We ran MACE-MPA-0 (machine-learned potential) on Fe2Mn2N (Pmma, orthorhombic) and found that its mean atomic volume is 10.4 A^3/atom.
We ran MACE-MPA-0 (machine-learned potential) on Nb6WC2N5 (P3m1) (+1.5% biaxial strain in the (0001) plane) and found that its mean atomic volume is 11.2 A^3/atom.
We ran MACE-MPA-0 (machine-learned potential) on wurtzite AlSb (P63mc) (at 0.5 GPa) and found that its mean atomic volume is 29.7 A^3/atom. In experiments on AlSb (F-43m) at ambient pressure, the volume is 28.86 Å³/atom (diffraction).
When Co4MoTa (F-43m, cubic) is calculated with PBEsol, the mean atomic volume is 12.0 A^3/atom.
When Ir4LiO8Sc (F-43m, cubic) is calculated with MACE-MPA-0 (machine-learned potential), the mean atomic volume is 11.8 A^3/atom.
We ran PET-MAD-S 1.6 (machine-learned potential) on BaZnF4 (R-3m) and found that its mean atomic volume is 14.9 A^3/atom. Experimentally, BaZnF4 (Cmc21) has a volume of 14.87 Å³/atom (200 K, diffraction).
When BiPb11 (Pmm2, orthorhombic) (+0.8% uniaxial deformation along [001]) is calculated with PBEsol, the mean atomic volume is 29.9 A^3/atom.
We ran RPBE on Ga3As2Sb (P3m1) and found that its mean atomic volume is 27.3 A^3/atom.
When Ga2SeTe (P3m1, trigonal) (0% unlike-species pairs, P3m1 ordering) is calculated with PBE+D3(BJ), the mean atomic volume is 27.1 A^3/atom.
We ran LAK on CsCl-type RhTi and found that its mean atomic volume is 15.4 A^3/atom. As measured, RhTi (P4/mmm) has a volume of 14.60 Å³/atom (diffraction).
When O6Sr2TiZr (Pmm2, orthorhombic) is calculated with PBE, the mean atomic volume is 13.4 A^3/atom.
When Ba3ZnP2O (P4/mmm) is calculated with MACE-MPA-0 (machine-learned potential), the mean atomic volume is 31.1 A^3/atom.